With GGA-PBE, we obtain for MnFe3Pt4 (I4/mmm) (on the lattice of MnFe3Ni4) a density of states within about 0.2 eV of the Fermi energy of 0.983 states/eV per atom, a spin polarization around the Fermi energy of 28.46 % and a maximum local spin moment of 2.474 μ_B.
Measurements on unstrained ZnTe (P63mc) find a volume of 27.59 Å³/atom (diffraction). Calculations on wurtzite ZnTe (P63mc) (+0.5% biaxial strain in the (0001) plane) with Stillinger-Weber (force field) yield a cell volume per atom of 28.5 Å3/atom.
Calculations on Si4GeSn3 (R3m, No. 160) (under biaxial strain of -0.8% in the (0001) plane) with r²SCAN yield a density of states within about 0.2 eV of the Fermi energy of 0.152 states/eV per atom.
With HSE, we obtain for ZrTiS4 (P-3m1, No. 164) (ε_biax = +3% in the (0001) plane, all other strains zero) (remark: doubtful: the step to a band edge, which was taken from another method's bands, may not hold here) a calculated direct gap E_g,dir of 1.007 eV.
Calculations on Cs2Au2Zr2PN3 (Fmm2, No. 42) with GGA-PBEsol yield a hole effective mass (harmonic mean over directions) of 0.335 m₀.
With EAM (force field), we obtain for TaMoPt2 (Pmm2, No. 25) (remark: without LO-TO splitting) a top zone-centre optical mode of 177 cm⁻¹.
With optB88-vdW, we obtain for Mg14AlBi (P-6m2, No. 187) (remark: doubtful: it includes the strain energy of another functional's geometry) an E_form of -0.01 eV atom⁻¹.
Calculations on HfTiSe4 (C2/m, No. 12) (under biaxial strain of -1.5% in the (001) plane) with PBE+D3(BJ) yield a calculated E_gap of 0.00 eV.
Calculations on NbWMo2S8 (Imm2) with r2SCAN+D3(BJ) yield a first-shell S bond distance (max.) of 2.457 angstrom.
Calculations on a sheet of SnGeSc4Se4Te4 with GGA-PBEsol (remark: doubtful) yield an IP of 4.89 eV.
Calculations on MgHgS10 (C2/m) with PBE+D3(BJ) yield a mass density of 3.434 g/cc, a mean nearest-neighbor separation of 2.155 angstrom, an a-axis length of 8.919 angstrom, a lattice parameter b of 7.986 angstrom, a unit-cell edge length c of 7.794 angstrom and a β angle of the conventional unit cell of 108.1 degrees.
With PBE+D3(BJ), we obtain for Sc3InS3Se3 (R3m, No. 160) a mass density of 4.298 g/cc, a mean nearest-neighbor separation of 2.590 angstrom, an a-axis length of 3.795 angstrom, a unit-cell edge length c of 54.14 angstrom and a mean Sc-site bond distance (CN = 6) of 2.659 angstrom.
Calculations on HgZnSSe (R3m, No. 160) (at p = 4 GPa) with optB88-vdW (remark: without LO-TO splitting) yield a top zone-centre optical mode of 311 cm⁻¹.
With PBE+U, we obtain for K3BiV2O8 (P-3m1, No. 164) an a-axis length of 6.089 angstrom and a unit-cell edge length c of 7.763 angstrom.
Calculations on Li7TaAs4 (C2/c) with GGA-PBEsol yield a calculated direct gap E_g,dir of 1.751 eV.
With MACE-MPA-0 (machine-learned potential), we obtain for La2In (P6_3/mmc, No. 194) (under biaxial strain of +3% in the (0001) plane) a strain-induced change in total energy of 14.30 meV per atom and an avg. in-plane stress (+ = tension) of 2.180 GPa.
With GGA-PBEsol, we obtain for GeSi5N8 (Pm) (-3% biaxial strain in the (010) plane, other dimensions held) an electron effective mass of 0.50 m₀.
Calculations on AlBN2 (Imm2, No. 44) (uniaxial strain ∥ [010]: +0.8%) with PBE+D3(BJ) yield a cell volume per atom of 9.7 Å3/atom.
Calculations on Se3Cl2 (P2_1/c, No. 14) (+2.4% [100] uniaxial strain, lateral dimensions fixed) with SCAN yield an electron effective mass of 0.97 m₀.
With r²SCAN, we obtain for HfZrTi2Si2Ge2 (Pm) (-3% biaxial strain in the (100) plane) a density of states within about 0.4 eV of the Fermi energy of 0.360 states/eV per atom, a strain-induced change in total energy of 26.27 meV per atom and an avg. in-plane stress (+ = tension) of -8.477 GPa.
With r²SCAN, we obtain for Mo2CoS4 (C2/m, No. 12) a density of states within about 0.2 eV of the Fermi energy of 0.418 states/eV per atom.
Calculations on PdAu (R-3m) (+2.4% biaxial strain in the (0001) plane, other dimensions held) with GGA-PBEsol (remark: without LO-TO splitting) yield a top zone-centre optical mode of 183 cm⁻¹.
With TPSS, we obtain for VPt2Si3 (Pmc2_1, No. 26) (under biaxial strain of +2.4% in the (001) plane) a density of states within about 0.4 eV of the Fermi energy of 0.385 states/eV per atom.
With GGA-PBEsol, we obtain for HgInGaTe4 (Ama2, No. 40) an E_form of -0.24 eV atom⁻¹.